formula  space group  theory  result  measured
A15 Cr$_{3}$Ga  -  DFT-PBE  net spin moment 0.00 μ_B/atom  -
zinc blende HgSe  -  HSE06, corrected for spin-orbit coupling  theoretical energy gap 0.00 eV  band gap = 0.0 eV (zero-gap material)
spinel ZnGa$_{2}$O$_{4}$  -  vdW-DF3-opt2  orientation-averaged shear modulus G 80.1 GPa; E (polycrystalline average) 209 GPa; isotropic Poisson's ratio 0.305; C$_{11}$ 245 GPa; C$_{12}$ 145 GPa; C$_{13}$ 145 GPa  Young's modulus = 227 GPa (polycrystal)
TmAu3  Pmmn  r2SCAN0  cell volume per atom 19.0 Å³/atom  volume = 18.83 Å³/atom (diffraction)
hexagonal Al1 Sc2  P6$_{3}$/mmc, No. 194  DFT-PBE  net spin moment 0.00 μ_B/atom  -
alpha-GeSe  Pnma, No. 62  PBE0  unit-cell parameter a 11.148 angstrom; lattice parameter b 3.817 angstrom; c lattice constant 4.552 angstrom  a = 10.84 Å (orthorhombic layered alpha phase, powder, Pnma setting, X-ray diffraction reference card, on the paper's own axes)
cubic Sr  Fm-3m, No. 225  vdW-DF-cx  cell volume per atom 52.2 Å³/atom  volume = 56.32 Å³/atom (diffraction)
monoclinic La2 O6 S1  C2/c, No. 15  B3LYP  theoretical minimum direct band gap 7.17 eV  band gap = 5.3 eV (monoclinic)